First-principles data

1. Ga2Au3PtMg4 in C2: PET-OMat-S (machine-learned potential) atomic volume 19.1 Å³ per atom
2. ZnMgSr2 in P4/mmm: r2SCAN meta-GGA E_form -0.11 eV/atom
3. AgZrHfMg in P4mm: DFT (PBEsol) direction-averaged ρλ 18.00 10⁻¹⁶ Ω m², ρλ figure of merit for basal-plane transport 18.76 10⁻¹⁶ Ω m², out-of-plane (c-axis) ρλ product 16.65 10⁻¹⁶ Ω m², ν_VRH 0.290, longitudinal wave velocity of the polycrystalline aggregate 4.081 km/s, v_t (polycrystal) 2.220 km/s
4. Cu3SrBa2O6 in C2/m, +2.4% biaxial strain in the (100) plane, other dimensions held: r2SCAN meta-GGA (remark: doubtful: the average over energy may be far from the value at the Fermi level itself, and can even change the other way) density of electronic states g(E) within roughly 0.4 eV on either side of the Fermi level 0.223 states/eV per atom
5. SnCdS2 in P63mc: rVV10 (remark: without LO-TO splitting) highest phonon wavenumber at q = 0 (without LO–TO splitting) 309 1/cm
6. Zn5S2Se2Te in R3m: DFT-LDA (remark: doubtful: the gap is so narrow that the bands may be inverted) CBM effective mass 0.11 m_e
7. GeTe in Cmcm: DFT-LDA (remark: doubtful: it includes the strain energy of another functional's geometry) E_form 0.04 eV/atom; vs experimental value: GeTe (R3m): formation enthalpy = -7.8 kcal/mol, or -0.169 eV/atom (298 K)
8. Pt2CoAl3 in P4/mmm, -0.75% uniaxial strain along [110]: DFT (PBEsol) lowest optical-branch frequency at the BZ center (negative for an imaginary mode) 51.35 1/cm
9. BiInY6CO in F-43m: AM05 density of electronic states g(E) within roughly 0.4 eV on either side of the Fermi level 0.644 states/eV per atom
10. Hf2TaS2Se4 in P3m1: HSE06 hybrid DFT density of electronic states g(E) within roughly 0.2 eV on either side of the Fermi level 0.237 states/eV per atom
11. WNb2 in I4/mmm: DFT (PBEsol) 300 K lattice-scattering resistivity in the basal plane 8.479 μΩ cm, c-axis electron-phonon resistivity at 300 K 11.14 μΩ cm, λ_ep 0.631, electron mean free path at 300 K 7.284 nm
12. RuPdF6 in R-3, +1% biaxial strain in the (0001) plane: r2SCAN meta-GGA (remark: doubtful: two programs disagree under PBEsol) density of electronic states g(E) within roughly 0.2 eV on either side of the Fermi level 0.559 states/eV per atom
13. Ga4TeSeS2 in R3m: vdW-DF3-opt2 (remark: doubtful: the gap is so narrow that the bands may be inverted) hole conductivity effective mass (directional harmonic mean) 0.240 m_e
14. CuV2Si in P4/mmm, on the lattice of V2CuAl: DFT (PBEsol) density of electronic states g(E) within roughly 0.2 eV on either side of the Fermi level 0.569 states/eV per atom, free-carrier plasma energy averaged over all directions 4.747 eV, basal-plane Drude plasma energy ħω_p 5.081 eV, c-axis unscreened plasma energy 3.997 eV, direction-averaged ρλ 10.60 10⁻¹⁶ Ω m², ρλ figure of merit for basal-plane transport 9.281 10⁻¹⁶ Ω m²
15. AlInZnSe2S2 in C2: HSE06 hybrid DFT theoretical density 4.140 g/cm3, average nearest-neighbor distance ⟨d_NN⟩ 2.346 Å, cell parameter a 7.917 Å, b lattice parameter 10.69 Å, unit cell dimension c 5.681 Å, β angle of the conventional unit cell 134.3 deg
16. PtSiS in Pca21: HSE06 hybrid DFT CBM effective mass 0.26 m_e
17. In3BiTa4O16 in P1: HSE06 hybrid DFT CBM effective mass 1.25 m_e
18. GaCo2Cr in I4/mmm: PBEsol+DMFT maximum long-time d-shell magnetic moment in the paramagnetic phase 2.393 μ_B, largest unscreened (instantaneous) d-shell local moment 2.938 μ_B
19. Hg5Se2Te3 in R3m: HSE06 hybrid DFT atomic volume 33.0 Å³ per atom
20. SrAlGaGe2 in I-4m2: PET-MAD-S 1.6 (machine-learned potential) (remark: doubtful: it relaxed to a cell whose proportions differ from the given one's by over 8%) elastic stiffness constant C44 5.08 GPa, ν_VRH 0.388, longitudinal wave velocity of the polycrystalline aggregate 3.597 km/s, v_t (polycrystal) 1.538 km/s, elastic Debye temperature θ_D 183.9 K
21. TiTaZn2 in P4/mmm: DFT (PBEsol) (remark: without LO-TO splitting) highest phonon wavenumber at q = 0 (without LO–TO splitting) 258 1/cm
22. NiWO4 in P2/c, +1.5% biaxial strain in the (100) plane: SevenNet-l3i5 (machine-learned potential) (remark: not the ground state; without LO-TO splitting) highest phonon wavenumber at q = 0 (without LO–TO splitting) 843 1/cm; vs experimental value: unstrained NiWO4 (monoclinic wolframite, P2/c): highest zone-centre phonon = 892 cm⁻¹ (single crystal, 300 K, polarized Raman scattering)
23. FeMn3Lu2 in R-3m: SevenNet-0 (machine-learned potential) bulk modulus K 101 GPa
24. InZnAgCu in F-43m: HSE12 (remark: without LO-TO splitting) highest phonon wavenumber at q = 0 (without LO–TO splitting) 150 1/cm